Computed values

Q: What does PBEsol give for Sb2InSn (P4/mmm)?
A: The atomic volume is 28 Å³ per atom.

Task: estimate the SevenNet-0 (machine-learned potential) result for Ca3FeNb2O9 (P-3m1) (at 12 GPa).
Answer: atomic volume 12 Å³ per atom

Q: What does MACE-MPA-0 (machine-learned potential) give for TaPt2Ni (Pmmn)?
A: The atomic volume is 15 Å³ per atom.

Task: estimate the HSE06 result for WIrCu4 (F-43m).
Answer: atomic volume 12 Å³ per atom

Measurements on Co2C (Pnnm) find a volume of 9.38 Å³/atom (diffraction).
Task: estimate the SevenNet-l3i5 (machine-learned potential) result for Co2C (Pbcn).
Answer: atomic volume 9 Å³ per atom

Task: estimate the PBEsol result for Cr2TaNbC4 (Cmmm).
Answer: atomic volume 10 Å³ per atom

Measurements on C18H10Cl2 (P-1) at ambient pressure find a volume of 10.80 Å³/atom (293 K, diffraction).
Q: What does rVV10 give for C18H10Cl2 (P-1) (at 1 GPa) (remark: doubtful: the cell isn't fully relaxed)?
A: The atomic volume is 10 Å³ per atom.

When Ni3Fe (Pm-3m) is measured, the volume is 11.14 Å³/atom (diffraction).
Q: What does HSE06 give for Ni3Fe (Pmmm)?
A: The atomic volume is 11 Å³ per atom.

Q: What does PET-OMat-S (machine-learned potential) give for Ba6Ni5O15 (R32)?
A: The atomic volume is 14 Å³ per atom.

Q: What does HSE06 give for CoTiCl6 (R-3)?
A: The atomic volume is 22 Å³ per atom.

Task: estimate the PET-MAD-S 1.6 (machine-learned potential) result for Fr3Na2AgSbP (R3m).
Answer: atomic volume 37 Å³ per atom

Q: What does r2SCAN give for BaSrTi2O6 (P4/mmm) (under biaxial strain of +0.8% in the (001) plane)?
A: The atomic volume is 13 Å³ per atom.